Simulation summary

Co3 Ge2 Si1 Ta3 (P-6, no. 174)
functional: MACE-MPA-0 (machine-learned potential)
remark: without LO-TO splitting
top optical phonon: 386 cm⁻¹

Cl4 Pb1 Sr1 (R-3m, no. 166), +3% uniaxial strain along [11-20]
functional: LDA
volume: 27 Å³ per atom

YPb2TaO6 (Amm2), +3% uniaxial strain along [010]
functional: PW91
mean electron mass: 0.44 electron masses

C1 Ge2 Si1 (R3m, no. 160), at 12 GPa
functional: LDA
volume: 14 Å³ per atom

Hf5 N6 Zr1 (P2/m, no. 10), +1.12% shear strain between [010] and [001]
functional: PBEsol
calculated band gap: 0.0 eV

Rb4TiPtBr12 (P-3m1), +0.8% biaxial strain in the (0001) plane
functional: CHGNet 0.3.0+D3(BJ) (machine-learned potential)
volume: 31 Å³ per atom

In2 N1 P1 (P3m1, no. 156)
functional: PW91
energy of formation: 0.0 eV per atom

rutile SnO2 (P4_2/mnm, no. 136), +3.6% shear strain between [100] and [001]
functional: AM05
lowest optical phonon at the zone centre (negative if imaginary): 46.29 cm⁻¹

PtSe2, sheet, -2% biaxial strain in its plane
functional: SevenNet-0 (machine-learned potential)
remark: without LO-TO splitting
top optical phonon: 176 cm⁻¹

cubic NaAsF6, on the lattice of NaPF6
functional: PBEsol
remark: without LO-TO splitting
top optical phonon: 715 cm⁻¹

Al3 As5 In2 (R3m, no. 160)
functional: PBE+SOC
calculated band gap: 0.6 eV

Li3 Mg1 (P6_3/mmc, no. 194)
functional: PBE+D3(BJ)
remark: doubtful
density of states at the Fermi level: 0.379 states/eV per atom

tetragonal Sr2MgWO6, +0.5% uniaxial strain along [001]
functional: LDA
mean transverse strain: -0.151 %

Hf2TaC3 (P-3m1), on the lattice of Hf2ZrC3
functional: PBEsol
mean distance to the nearest neighbour: 2.300 Å
mean distance from the Ta site to its 6 nearest neighbours: 2.277 Å

C1 N1 Zr2 (Fd-3m, no. 227)
functional: WC
remark: doubtful: it includes the strain energy of another functional's geometry
energy relative to the R-3m order: 0.061 meV/atom

Bi1 Ni2 Y5 (I4/mcm, no. 140)
functional: PET-OMat-S (machine-learned potential)
energy of formation: -0.5 eV per atom

Cd2 S3 Se1 Zn2 (P3m1, no. 156), -3% biaxial strain in the (0001) plane
functional: PET-OMAD-S (machine-learned potential)
energy relative to the unstrained cell: 14.40 meV/atom
mean in-plane stress, positive in tension: -3.492 GPa

Pb2ZrTiO6 (P4mm), -2% uniaxial strain along [001]
functional: PBE
remark: doubtful
static permittivity: 108
expt.: PbZr0.5Ti0.5O3 (tetragonal perovskite, mainly c-axis oriented, slight rhombohedral content, P4mm): static permittivity = 250 (film, along c, 300 K, LCR meter)

Mo1 Se6 Te2 W3 (Pm, no. 6), -2.4% biaxial strain in the (001) plane
functional: SevenNet-l3i5+D3(BJ) (machine-learned potential)
volume: 21 Å³ per atom

defect chalcopyrite ZnAl2Se4, -2% uniaxial strain along [001]
functional: PBE
lowest optical phonon at the zone centre (negative if imaginary): 80.54 cm⁻¹

HfMo3N4 (P-3m1), -3% biaxial strain in the (0001) plane
functional: r2SCAN
strain normal to the (0001) plane: 1.766 %

Mo1 S1 Se1 (P-3m1, no. 164), -0.5% uniaxial strain along [11-20]
functional: GFN1-xTB (tight binding)
remark: doubtful: it relaxed to a cell whose proportions differ from the given one's by over 8%
energy relative to the unstrained cell: 0.191 meV/atom
uniaxial stress, positive in tension: -0.644 GPa

PtCu2 (P-3m1)
functional: PET-OMat-S (machine-learned potential)
energy of formation: -0.1 eV per atom

Hg1 Se1 Te1 Zn1 (P3m1, no. 156)
functional: PET-OMat-S (machine-learned potential)
elastic constant C44: 14.39 GPa
Poisson's ratio (Hill average): 0.330
longitudinal speed of sound in a polycrystal: 3.076 km/s
transverse speed of sound in a polycrystal: 1.551 km/s
elastic Debye temperature: 166.3 K

As1 Ce1 Ni1 (P6_3/mmc, no. 194)
functional: PBEsol
calculated band gap: 0.0 eV

Ge1 S4 Sb2 (I-4m2, no. 119)
functional: rVV10
lowest optical phonon at the zone centre (negative if imaginary): -168.4 cm⁻¹

zinc-blende InP (F-43m, no. 216), +2% biaxial strain in the (001) plane
functional: GFN1-xTB (tight binding)
remark: without LO-TO splitting
top optical phonon: 325 cm⁻¹
expt.: unstrained InP (zincblende, F-43m): highest zone-centre phonon = 308.2 cm⁻¹ (4.2 K, quoted from earlier work)

La1 Na1 O4 V1 (I4mm, no. 107)
functional: r2SCAN
net moment: 0.1 μB per atom

Fe3 La1 Si2 (P6/mmm, no. 191), spins alternating (0001) planes
functional: r2SCAN
remark: doubtful: it includes the strain energy of another functional's geometry
energy relative to the ferromagnetic start: -115.9 meV per Fe atom

InCu7O4 (P2/m), +1.5% uniaxial strain along [001]
functional: PBE
volume: 15 Å³ per atom

Cu3 Nb1 S1 Se3 (R3m, no. 160), +2% biaxial strain in the (11-20) plane
functional: PBE
mean electron mass: 1.13 electron masses

C2 Si1 Ta1 (P3m1, no. 156)
functional: PET-OMAD-S (machine-learned potential)
elastic constant C44: 52.17 GPa
Poisson's ratio (Hill average): 0.315
longitudinal speed of sound in a polycrystal: 6.421 km/s
transverse speed of sound in a polycrystal: 3.335 km/s
elastic Debye temperature: 483.0 K